crystal  space group  system  functional  remark  volume [Å³ per atom]  experiment
COSc2  P-6m2, No. 187  -  AM05  -  13.8  -
Cr2FeKO8  C2/m, No. 12  +1% isotropic strain within the (001) plane  SevenNet-l3i5 (machine-learned potential)  -  16.4  -
TiRu  P4/nmm  -  PET-OMat-S (machine-learned potential)  -  15.1  TiRu (Pm-3m): volume = 14.42 Å³/atom (diffraction)
Ta2Ga  P63/mmc  -  PBE  -  17.1  -
Ge11Pb5  P3m1, No. 156  +1% isotropic strain within the (0001) plane  PBEsol  -  28.4  -
ordered In0.8Al0.2P0.4Sb0.6  R3m, No. 160  +0.75% isotropic strain within the (0001) plane  MACE-MPA-0 (machine-learned potential)  -  30.9  -
ordered MoS0.25Se1.75  Pm, No. 6  -1.5% isotropic strain within the (001) plane  r2SCAN+D3(BJ)  -  19.7  -
antiperovskite Co3InN  -  -  PBE  -  11.4  -
AlBNP  P-6m2, No. 187  -  PBE+D3  -  14.7  -
ordered GaP0.5As0.5  P3m1, No. 156  -  r2SCAN  -  21.5  -
Al2PAs  P-4m2  -  GFN1-xTB (tight binding)  -  21.4  -
spinel CdO4Rh2  -  -  PBE  -  12.6  -
Bi7Sb  R3m, No. 160  uniaxial strain ε = +1% along [0001]  MACE-MPA-0 (machine-learned potential)  -  36.6  -
Ge2NiPd  P21/m, No. 11  +1% isotropic strain within the (001) plane  PBE  -  15.3  -
CuNi2Sn  P-6m2, No. 187  -  PET-OMat-S (machine-learned potential)  -  15.3  CuNi2Sn (Fm-3m): volume = 13.05 Å³/atom (diffraction)
D022 titanium trialuminide  -  -  PBEsol+SOC  -  15.6  -
W3VS7Se  P3m1  -  rev-vdW-DF2  -  18.1  -
Hg4ZnTe5  I-4m2  +2.25% biaxial strain in the (110) plane  PBE  -  36.0  -
Ge2O6ScTa  Fm-3m, No. 225  under an applied pressure of 3 GPa  MACE-MPA-0 (machine-learned potential)  -  13.0  -
CaMnN2  P63/mmc, No. 194  nonmagnetic calculation  PBE  -  10.4  -
lithium gallate  P4/mmm, No. 123  uniaxial strain ε = -1.6% along [001]  LDA  -  7.9  unstrained LiGaO2 (Pna21): volume = 10.75 Å³/atom (diffraction)
ordered GaTe0.5Se0.5  P3m1, No. 156  +0.8% isotropic strain within the (0001) plane  MACE-MPA-0+D3(BJ) (machine-learned potential)  -  27.1  -
ordered Ba0.5Sr0.5MnO3  P-6m2, No. 187  -  MACE-MPA-0 (machine-learned potential)  not the ground state  13.8  -
ordered Mg0.2Zn0.8S  I-4, No. 82  -  PBEsol  -  19.9  -
Co2Pd  P-3m1, No. 164  -1.5% isotropic strain within the (0001) plane  LDA  -  11.4  -
In4Se3S  P3m1  -2% biaxial strain in the (0001) plane  PBE+D3(BJ)  -  27.9  -
ordered ReW0.5Mo0.5O6  P4mm, No. 99  +0.8% isotropic strain within the (001) plane  PBEsol  -  13.5  -
AsB2In2N3  Pmm2, No. 25  -  r2SCAN+rVV10  -  13.3  -
AsCu6SbSe8  Amm2, No. 38  +0.75% isotropic strain within the (001) plane  PET-OMat-S (machine-learned potential)  -  22.8  -
gold diantimonide  Fm-3m, No. 225  -  r2SCAN+D4  -  26.3  volume = 24.57 Å³/atom (diffraction)
CGa2O  P3m1, No. 156  -  PBEsol  -  12.3  -
ErPbZn  F-43m, No. 216  +1.5% isotropic strain within the (001) plane  PBEsol  not the ground state  25.0  -